Simulation summary

[r2SCAN0] Al5InAs3Sb3 (P3m1): computed largest gap near E_F = 1.903 eV, computed HOMO-LUMO gap = 1.903 eV
[N12-SX] Cd5SSe3Te (Cm), neutral missing Se atom (v_{Se}) (site 2 of 3), 30-atom supercell: computed largest gap near E_F = 1.122 eV, computed HOMO-LUMO gap = 1.122 eV
[HSE06] shortite Ca2Na2C3O9, Cl substitutional on O (Cl_{O}) (site 3 of 4), 11.1% Cl substitution: computed largest gap near E_F = 3.199 eV, computed HOMO-LUMO gap = 3.199 eV, total magnetization of the cell = 1 μ_B, largest single-site spin moment (m_max) = 0.219 μ_B; vs measured: undoped Ca2Na2C3O9 (Amm2): optical gap 6.05 eV (powder, UV cutoff edge in diffuse reflectance)
[HSE06] double perovskite calcium orthotellurate, As substitutional on O (As_{O}) (site 2 of 3), 1 in every 24 substituted: computed largest gap near E_F = 1.935 eV, computed HOMO-LUMO gap = 1.580 eV, total magnetization of the cell = 1 μ_B, largest single-site spin moment (m_max) = 0.427 μ_B
[HSE06] TaAlPb2O6 (R-3), neutral missing Al atom (v_{Al}), 40-atom supercell: computed largest gap near E_F = 3.437 eV, computed HOMO-LUMO gap = 0.000 eV
[r2SCAN] double perovskite strontium aluminum tantalate (Fm-3m), Mo substitutional on Al (Mo_{Al}), 1 in every 4 substituted: computed largest gap near E_F = 2.028 eV, computed HOMO-LUMO gap = 0.910 eV
[vdW-DF3-opt1] MgCu2SiSe4 (Pmn21): computed largest gap near E_F = 0.810 eV, computed HOMO-LUMO gap = 0.810 eV
[HSEsol] AlZrTaO6 (P42nm), neutral O interstitial, 36-atom cell: computed largest gap near E_F = 4.684 eV, computed HOMO-LUMO gap = 4.684 eV